- Cs2K5SbTe2 (I4/mmm, No. 139): HSE06+D3 mean atomic volume 40.2 Å^3/atom
- TlV3O6 (P2_1/m, No. 11): r²SCAN mean atomic volume 14.9 Å^3/atom
- SrBiTaO4F2 (Pc, No. 7): r2SCAN+rVV10 mean atomic volume 13.6 Å^3/atom
- C49 titanium digermanide: GGA-PBEsol mean atomic volume 15.7 Å^3/atom [experiment: TiGe2 (Fddd): volume 15.97 Å³/atom (diffraction)]
- Co2Au4Al2Si (I4/mmm, No. 139): r²SCAN mean atomic volume 14.2 Å^3/atom
- MgZrAs2 (P63mc): r²SCAN mean atomic volume 20.9 Å^3/atom
- RuOs (Pmma): r²SCAN mean atomic volume 13.7 Å^3/atom
- Be3WN4 (Pmn21): r2SCAN+rVV10 mean atomic volume 8.8 Å^3/atom